Computed values

According to r²SCANh, GaScO3 (R3, #146) has a calculated electronic band gap of 5.52 eV.

According to DFT (LDA), NaScZn4N4 (P2/m, #10) has a calculated electronic band gap of 1.19 eV.

At the DFT (r2SCAN) level, TiSnS4 (Cmmm, #65) shows a calculated electronic band gap of 0.00 eV.

Measurements on SnSSe (alloy, P-3m1) find a band gap of 1.59 eV (nanostructure, diffuse reflectance). At the PBEsol0 level, SnSSe (C2/m, #12) (+1% uniaxial strain along [010]) shows a calculated electronic band gap of 1.86 eV.

At the HSEsol level, HfSn3S8 (R-3m, #166) shows a calculated electronic band gap of 1.47 eV.

At the DFT (PBEsol) level, GeTiO4 (P-4m2, #115) (on the lattice of GeSnO4) shows a calculated electronic band gap of 1.49 eV.

According to DFT (PBEsol), VFe3N (Pm-3m, #221) (remark: doubtful) has a calculated electronic band gap of 0.00 eV.

At the DFT (r2SCAN) level, WSiC2 (P-4m2) shows a calculated electronic band gap of 0.00 eV.

Measurements on In3PAs2 (alloy, F-43m) find a band gap of 0.7 eV (0 K, transmission edge and photoluminescence). According to PBE+D3, In3PAs2 (P63mc, #186) has a calculated electronic band gap of 0.00 eV.

At the HSE06@PBE level, Ba4As2O (I4/mmm) (on the lattice of Ba4Sb2O) shows a calculated electronic band gap of 1.41 eV.

Experimentally, Mo0.25W0.75S2 (alloy, P63/mmc) has an optical gap of 1.9 eV (1 layer, reflectance contrast at room temperature). According to GFN1-xTB (tight binding), W3MoS8 (Pmm2, #25) (-1% biaxial strain in the (010) plane) has a calculated electronic band gap of 1.57 eV.

Experiment gives Se (R-3) a band gap of 1.9 eV (rhombohedral (Se6 rings)). According to DFT (LDA), selenium (R-3, #148) has a calculated electronic band gap of 1.04 eV.

At the PBE+D3(BJ) level, CuBi2 (I4/mmm) shows a calculated electronic band gap of 0.00 eV.

In experiments on unstrained CuI (sphalerite, F-43m), the band gap is 2.95 eV (298 K, direct). According to PBE+D3(BJ), copper iodide (P4/nmm, #129) (-1% uniaxial strain along [110]) has a calculated electronic band gap of 1.48 eV.

Measurements on SrCl2 (Fm-3m) find a band gap of 7.5 eV. According to hybrid DFT (HSE06), strontium chloride (P42/mnm, #136) has a calculated electronic band gap of 6.65 eV.

At the AM05 level, delta′-dititanium nitride (+1.5% biaxial strain in the (001) plane) shows a calculated electronic band gap of 0.00 eV.